According to optB86b-vdW, MnP-type PdGe (010) (7.0 Å film) has a work function of 4.63 eV.
At the r²SCAN+rVV10 level, a Nb substitutional on Ta in trigonal TaSnSe4 (No. 164) (1 in 4) shows a density of states within about 0.4 eV of the Fermi level of 0.313 states/eV per atom.
According to GGA-PBEsol, monoclinic Ba4ICl7 (No. 6) has a mean electron effective mass of 0.66 m_e.
At the optB86b-vdW level, a two-dimensional crystal of monoclinic Mo3S4SeTe (No. 8) (1 layer) (remark: doubtful) shows an electron affinity of 3.95 eV.
At the PBE+D3(BJ) level, zinc blende GaN (110) (No. 216) (9.6 Å film) shows an ionization energy of 5.79 eV. Experimentally, GaN (P63mc) has an ionisation energy of 7.5 eV (p-type; sum of electron affinity and band gap).
At the PBEsol+D3 level, a two-dimensional crystal of monoclinic BiSb3Te6 (No. 6) (1 layer) shows an ionization energy of 5.09 eV.
At the PET-OMat-S (machine-learned potential) level, monoclinic ZnCd2WN4 (No. 7) shows a bulk modulus of 119 GPa.
At the MACE-MPA-0 (machine-learned potential) level, rock salt InSe shows a bulk modulus of 34 GPa. In experiments on InSe (Fm-3m), the bulk modulus is 51.2 GPa (rock-salt, high-pressure phase, equation of state extrapolated to zero pressure, powder XRD).
According to PET-OMat-S+D3(BJ) (machine-learned potential), the (100) surface of NbP (I41md) (8.4 Å film) has a surface energy of 3.34 J/m2.
At the r²SCAN+rVV10 level, tetragonal MgHg4Te5 (100) (No. 119) (4.6 Å film) shows an electron affinity of 3.73 eV.
At the GGA-PBEsol level, neutral interstitial B in monoclinic BaB2S4 (No. 9) (28-atom cell) shows a largest shift of a host atom of 0.658 Å.
At the r²SCAN+D4 level, tetragonal Mg3ZnO4 (110) (No. 123) (6.3 Å film) shows an ionization energy of 4.89 eV.
According to WC, ZnTe (110) (4.4 Å film) has an ionization energy of 5.41 eV. Measurements on it find an ionisation energy of 5.76 eV ((110) face).
According to LDA, MgZnO2 (R-3m) has a theoretical widest gap near the Fermi level of 1.907 eV and a theoretical gap between filled and empty levels of 1.907 eV. Experimentally, Mg0.5Zn0.5O (alloy) has a band gap of 4.5 eV (film, metastable solid solution).
According to GGA-PBE, monoclinic Na2LiRh3O6 (010) (No. 12) (9.4 Å film) has a surface energy of 1.57 J/m2.
According to HSE06@PBE, monoclinic Ge3Si7 (No. 5) has a theoretical widest gap near the Fermi level of 1.140 eV and a theoretical gap between filled and empty levels of 1.140 eV. Experimentally, Si0.70Ge0.30 (alloy, amorphous) has an optical gap of 1.5 eV (film, hydrogenated (a-Si1-xGex:H)).